LuNi4Sn (F-43m): theory against experiment

### Volume
| source | value | notes |
|---|---|---|
| MACE-MPA-0 (machine-learned potential) | 14.21 Å³/atom | calculated |
| DFT (PBE) | 14.35 Å³/atom | calculated |
| r2SCAN meta-GGA | 13.85 Å³/atom | calculated |
| HSE06 hybrid DFT | 13.93 Å³/atom | calculated |
| CHGNet 0.3.0 (machine-learned potential) | 14.18 Å³/atom | calculated |
| PET-OMat-S (machine-learned potential) | 14.16 Å³/atom | calculated |
| rMS-RPBEl | 13.92 Å³/atom | calculated |
| HSE12s | 13.87 Å³/atom | calculated |
| DFT (PBEsol) | 13.64 Å³/atom | calculated |
| optB88-vdW | 14.25 Å³/atom | calculated |
| r2SCAN+rVV10 | 13.68 Å³/atom | calculated |
| experiment | 14.18 Å³/atom | diffraction |

### Lattice constant a
| source | value | notes |
|---|---|---|
| DFT (PBE) | 7.005 Å | calculated |
| r2SCAN meta-GGA | 6.927 Å | calculated |
| DFT (PBEsol) | 6.892 Å | calculated |
| experiment | 6.981 Å | diffraction |